First-principles data

Crystal  Symmetry  Case  Theory  Remark  Result  experimental value
TaCr5  Cmmm  on the lattice of VCr5  DFT-HSE06  -  theoretical bandgap energy 0.00 eV  -
triclinic ZnMg4S4Se  P1  -  DFT-r2SCAN  -  formation energy -1.48 eV/atom  -
orthorhombic HgAg2SiS2Te2  Aem2  -  DFT-HSE06  -  theoretical lowest direct bandgap 1.585 eV; median ħω of optical transitions 4.930 eV  -
trigonal Sn4CuAuPd2  P-3m1  -  DFT-PBEsol  -  formation energy -0.36 eV/atom  -
trigonal Al4Ga4Se7S  P3m1  +3% (0001) biaxial strain  PET-MAD-S 1.6+D3(BJ) (machine-learned potential)  -  strain energy per atom 15.52 meV per atom; avg. in-plane stress (+ = tension) 3.250 GPa  -
monoclinic MnBPb  P2_1/m  -  DFT-HSE06  -  magnetization M 1.39 μ_B/atom  -
trigonal SnPdHf6  P3  lattice fixed to that of Ti6PdSn  DFT-r2SCAN  -  DOS within ~0.4 eV of E_F 0.668 states/eV per atom  -
orthorhombic CuSrO2  -  +1.12% shear deformation between [001] and [100]  DFT-PBEsol  -  DOS within ~0.2 eV of E_F 0.170 states/eV per atom; strain energy per atom 0.195 meV per atom; shearing stress 0.388 GPa  -
tetragonal PbGa8  I4/mmm  lattice fixed to that of Al8Pb  DFT-HSE06  -  DOS within ~0.2 eV of E_F 0.348 states/eV per atom  -
trigonal SrBa2Sb2  P-3m1  -  DFT-PBEsol  -  frequency of the lowest Γ-point optical mode (negative values denote imaginary frequencies) 58.94 cm-1  -
TiRuFeAl  F-43m  -  DFT-PBEsol  -  formation energy -0.60 eV/atom  -
rhombohedral Zn3S2Se  R3m  -  r²SCAN+SOC  -  reciprocal of the direction-averaged inverse hole effective mass 0.392 m_e  -
SnC2Si13  P-42m  -  GFN1-xTB (tight binding)  -  frequency of the lowest Γ-point optical mode (negative values denote imaginary frequencies) 53.32 cm-1  -
Co2CrGe Heusler alloy  -  -4.5% (110) biaxial strain  DFT-PBEsol  -  orbital contribution to the magnetic moment of the most magnetic element -0.006 μB; avg. in-plane stress (+ = tension) -25.24 GPa  -
tetragonal Mn3Nb2Ta  P4/mmm  -  MS-PBEl  -  DOS within ~0.4 eV of E_F 0.325 states/eV per atom  -
monoclinic C3IN  P2_1/m  at p = 3 GPa  HLE16  -  effective mass of electrons 1.03 m_e  -
orthorhombic AlIn3N2P2  Pmm2  -  HSE03  -  theoretical bandgap energy 0.00 eV  -
Sr2Zr3O8  C2/m  at 8 GPa  DFT (LDA)  -  theoretical bandgap energy 3.84 eV  -
cubic Zr4BN3  Pm-3m  at p = 8 GPa  DFT (LDA)  -  DOS within ~0.2 eV of E_F 0.314 states/eV per atom  -
monoclinic HgCu2SiSSe3  Cm  -  DFT-r2SCAN  -  formation energy -0.39 eV/atom  -
Ge2SeTe  P4/mmm  -  DFT-PBEsol  -  frequency of the lowest Γ-point optical mode (negative values denote imaginary frequencies) -101.0 cm-1  -
Ag3InSb2  Cmcm  -  DFT-PBEsol  -  formation energy 0.04 eV/atom  -
tetragonal ordered Tl2Se2.5Te0.5  I4/m  at p = 2 GPa  rMS-RPBEl  -  DOS within ~0.2 eV of E_F 0.510 states/eV per atom  -
monoclinic niobium diarsenide  C2/m  -  DFT-PBEsol  -  cell volume per atom 17.7 Å³ per atom  volume = 18.01 Å³/atom (295 K, diffraction)
trigonal ordered Cs1.5Na1.5Sb  P3m1  -  PBE0  -  theoretical bandgap energy 1.22 eV  -
monoclinic RhIrMn3Te8  Cm  at p = 4 GPa  DFT-PBEsol  -  DOS within ~0.4 eV of E_F 0.658 states/eV per atom; spin polarization P close to the Fermi level -5.92 %; largest atomic spin magnetic moment 3.144 μB  -
Ca2CdAsBi  Cmc21  -  DFT (LDA)  -  theoretical bandgap energy 0.21 eV  -
monoclinic Nb2V2S5Se3  Pm  ↑↓↑↓ spin stacking of (001) planes  rev-vdW-DF2  -  cell volume per atom 19.1 Å³ per atom  -
MgLaIrGe2  I-4m2  +3.6% uniaxial strain along [001]  DFT-r2SCAN  -  average transverse strain -1.019 %  -
rhombohedral manganese germanium nitride  R-3m  -  PET-OMat-S (machine-learned potential)  not the ground state  formation energy 0.03 eV/atom  -
monoclinic Bi4Ni3PdZr3  Pm  -  DFT-r2SCAN  -  mean distance between the Bi site and its first-shell neighbors 2.927 Å  -
famatinite-type In0.75Ga0.25As  -  -3% strain applied along the [001] axis  BEEF-vdW  -  strain energy per atom 3.668 meV per atom; uniaxial stress (+ tensile, − compressive) -1.331 GPa  -